Computed values

## Ti5GeSi2 (space group Ama2), neutral Ti antisite on the Ge site, 32-atom cell
PBEsol results
density of states within about 0.4 eV of the Fermi energy: 0.803 states/eV per atom

## SrMg2InSn (space group I4mm), La substituting for Sr, 1 in 9
r2SCAN results
density of states within about 0.4 eV of the Fermi energy: 0.278 states/eV per atom

## Al4Zr2C5 (space group C2/m), Hg substituting for Al (site 1 of 2), 1 in 12
PBEsol results
remark: doubtful: it relaxed to a cell whose proportions differ from the given one's by over 8%
density of states within about 0.4 eV of the Fermi energy: 0.221 states/eV per atom

## TiIrRhIn (space group I-4m2)
PBEsol results
density of states within about 0.4 eV of the Fermi energy: 0.348 states/eV per atom

## Au4In5Sn3 (space group I-42m), Hg substitutional on In (site 3 of 3), 20% Hg
revTPSS results
density of states within about 0.4 eV of the Fermi energy: 0.329 states/eV per atom

## Y2Ni4ZnAs3 (space group P-4m2), neutral Y vacancy, 30-atom cell
LDA results
density of states within about 0.4 eV of the Fermi energy: 0.610 states/eV per atom

## Ba2SrRuO6 (space group R-3), S substitutional on O, 1 in 18
PBEsol results
remark: not the ground state
density of states within about 0.4 eV of the Fermi energy: 0.416 states/eV per atom
spin polarisation in the vicinity of the Fermi level: 67.05 %
M_tot per cell: 5.984 μ_B
largest on-site spin moment: 1.098 μ_B

## TiAl2 (space group C2/m)
HSE03 results
density of states within about 0.4 eV of the Fermi energy: 0.364 states/eV per atom

## AuIn2 (space group P31m), Ag substitutional on Au (site 1 of 2), 1 in 9
HSE06 results
density of states within about 0.4 eV of the Fermi energy: 0.343 states/eV per atom

## CaPtAl3 (space group Fmm2)
LDA results
density of states within about 0.4 eV of the Fermi energy: 0.448 states/eV per atom

## Sc3NiAl5 (space group P31m)
PBEsol results
density of states within about 0.4 eV of the Fermi energy: 0.389 states/eV per atom

## CeNiAs (space group P-6m2), Al substitutional on As, 1 in 8
LDA results
density of states within about 0.4 eV of the Fermi energy: 2.721 states/eV per atom
spin polarisation in the vicinity of the Fermi level: 10.54 %
M_tot per cell: 1.111 μ_B
largest on-site spin moment: 0.137 μ_B

## rhombohedral LaNiO3
PBEsol results
remark: doubtful
density of states within about 0.4 eV of the Fermi energy: 0.423 states/eV per atom
largest on-site spin moment: 0.000 μ_B
spin polarisation in the vicinity of the Fermi level: -18.11 %

## Cr2Pd9Sb (space group P4/mmm)
MS-PBEl results
density of states within about 0.4 eV of the Fermi energy: 0.909 states/eV per atom
spin polarisation in the vicinity of the Fermi level: 41.92 %
largest on-site spin moment: 3.286 μ_B

## AuSnBi2 (space group P4/nmm), Sb substituting for Bi (5-fold site), 1 in 16
vdW-DF2 results
density of states within about 0.4 eV of the Fermi energy: 0.550 states/eV per atom

## FeIn2O4 (space group I4_1/amd), neutral In antisite on the Fe site, 28-atom cell
r2SCAN results
remark: doubtful
density of states within about 0.4 eV of the Fermi energy: 0.147 states/eV per atom

## D022 VPt3 (space group I4/mmm), Cr substitutional on vanadium, 1 in 9
r2SCAN results
density of states within about 0.4 eV of the Fermi energy: 0.847 states/eV per atom
spin polarisation in the vicinity of the Fermi level: 36.51 %
M_tot per cell: 10.43 μ_B
largest on-site spin moment: 3.086 μ_B

## Y2IrRh3Ge4 (space group C222), Si substitutional on Ge (next to 1 Ge and 4 Rh), 1 in 12
PBEsol results
density of states within about 0.4 eV of the Fermi energy: 0.454 states/eV per atom

## Zr5Pb3Se (space group P6_3/mcm), Te substitutional on Se, 1 in 4
PBEsol results
density of states within about 0.4 eV of the Fermi energy: 0.515 states/eV per atom

## FePtCu (space group Imm2), neutral Cu vacancy, 27-atom cell
r2SCAN results
density of states within about 0.4 eV of the Fermi energy: 0.503 states/eV per atom
spin polarisation in the vicinity of the Fermi level: -45.08 %
M_tot per cell: 32.02 μ_B
largest on-site spin moment: 3.356 μ_B

## CrFe2Ni5 (space group I4/mmm), neutral Fe antisite on the Ni site (next to 4 Fe and 8 Ni), 32-atom cell
mBEEF results
density of states within about 0.4 eV of the Fermi energy: 0.846 states/eV per atom
spin polarisation in the vicinity of the Fermi level: -2.04 %
M_tot per cell: 46.06 μ_B
largest on-site spin moment: 2.876 μ_B

## Zr5AgSn3 (space group P6_3/mcm)
rMGGAC results
density of states within about 0.4 eV of the Fermi energy: 0.655 states/eV per atom

## LaCo5P3 (space group Cmcm), As substitutional on P (6-fold site), 1 in 12
r2SCAN results
density of states within about 0.4 eV of the Fermi energy: 0.664 states/eV per atom

## La2PdAu3Ge4 (space group P4mm), Pt substitutional on Au (5-fold site), 1 in 12
r2SCAN+SOC results
density of states within about 0.4 eV of the Fermi energy: 0.366 states/eV per atom

## La2Au4GaSi3 (space group P-4m2), neutral Au vacancy (site 3 of 3), 30-atom cell
HSE06 results
density of states within about 0.4 eV of the Fermi energy: 0.322 states/eV per atom

## CaMg6Y (space group P4/mmm)
r2SCAN-L results
density of states within about 0.4 eV of the Fermi energy: 0.740 states/eV per atom

## CuInSn (space group R-3m), neutral H at an interstitial site, 24-atom cell
HISS results
density of states within about 0.4 eV of the Fermi energy: 0.280 states/eV per atom

## Pt2Ni2GeTi (space group P4mm)
LDA results
remark: doubtful: the average over energy may be far from the value at the Fermi level itself, and can even change the other way
density of states within about 0.4 eV of the Fermi energy: 0.458 states/eV per atom

## YMn2Ge2 (space group I4/mmm)
LDA+SOC results
density of states within about 0.4 eV of the Fermi energy: 0.788 states/eV per atom
largest on-site spin moment: 2.239 μ_B
largest magnitude of the atomic orbital moment μ_L: 0.025 μ_B
lab value: ordered moment = 2.23 μB (for Mn, 2 K, neutron powder diffraction)

## Ba2TaRuO6 (space group P4/mmm), neutral O vacancy (next to 1 Ru and 1 Ta), 30-atom cell
HSE06 results
density of states within about 0.4 eV of the Fermi energy: 0.017 states/eV per atom
M_tot per cell: 1 μ_B
largest on-site spin moment: 1.351 μ_B

## bcc Au, substitutional Co impurity, 6.25% Co
LDA results
density of states within about 0.4 eV of the Fermi energy: 0.522 states/eV per atom
spin polarisation in the vicinity of the Fermi level: -41.80 %
M_tot per cell: 1.541 μ_B
largest on-site spin moment: 1.623 μ_B

## NbCrN (space group P4/nmm), Ta substitutional on Nb, 1 in 8
r2SCAN results
density of states within about 0.4 eV of the Fermi energy: 0.365 states/eV per atom